Simulation summary

| Compound | Symmetry | System | Method | Remark | Result | expt. |
|---|---|---|---|---|---|---|
| InNbRh$_2$V | No. 107 | - | rev-vdW-DF2 | doubtful: the average over energy may be far from the value at the Fermi level itself, and can even change the other way | density of states within about 0.4 eV of the Fermi level 0.841 states/eV per atom | - |
| cotunnite HfO2 | Pnma | Sr substituting for Hf, 1 in 16 | vdW-DF-cx | doubtful: it includes the strain energy of another functional's geometry | substitution energy 7.01 eV | - |
| BaAu₂GeTe₄(010) | I222 | 11.9 Å thick film | HSE06 | - | electron affinity 4.40 eV | - |
| Nb$_2$Ta | No. 65 | neutral Ta antisite on the Nb site (next to 4 Nb and 4 Ta), Ta-rich environment, 24 atoms per supercell | r2SCAN | - | formation energy -0.02 eV | - |
| Co$_4$Fe$_5$ | No. 139 | (110) slab, film thickness 11.9 Å | r2SCAN | - | surface energy 2.59 J/m2 | - |
| GaO$_8$RuSr$_4$ | No. 65 | - | PBEsol | not the ground state; doubtful | calculated widest gap near the Fermi level 0.927 eV | - |
| F$_6$KRh | No. 148 | (11$\bar{2}$0) slab, film thickness 7.5 Å | PBEsol | - | density of states within about 0.2 eV of the Fermi level 0.927 states/eV per atom; spin polarisation near the Fermi level -100 %; largest spin moment on one atom 1.025 μB | - |
| AgAsCaO$_4$ | No. 63 | - | RS-DDH | - | calculated widest gap near the Fermi level 4.232 eV; calculated gap between filled and empty levels 4.232 eV | - |
| AlBiO$_6$Sr$_2$ | No. 87 | (100) slab, film thickness 5.6 Å | HSE06 | - | mean distance to the nearest neighbour 1.983 Å; distance between the film's outermost nuclei 5.121 Å; shortest distance between two atoms 1.727 Å | - |
| AlLaZn | No. 12 | (110) slab, film thickness 7.9 Å | r2SCAN | - | work function 3.16 eV | - |
| AlFe$_6$Ga$_3$Re$_6$ | No. 42 | - | PBEsol | - | magnetic moment 0.71 μB/atom | - |
| BeGeN$_2$ | No. 33 | (100) slab, film thickness 5.1 Å | HISS | - | calculated smallest direct gap 3.985 eV | bulk BeGeN2 (Pmc21): band gap = 4.9 eV (powder, diffuse reflectance) |